La₂Br₄ICl in Amm2 / HSE06 (remark: doubtful: it relaxed to a cell whose proportions differ from the given one's by over 8%) / calculated electronic band gap: 3.60 eV
LuBrI₂ in P2₁/m / HSE06+D3(BJ) / calculated electronic band gap: 3.30 eV
CaZrCu₂ in P4/mmm / HSE06 / calculated electronic band gap: 0.00 eV
AgAlTe2 in I-42d, +0.8% uniaxial strain along [110] / WC / calculated electronic band gap: 1.03 eV; vs measured: unstrained AgAlTe2 (I-42d): band gap = 2.35 eV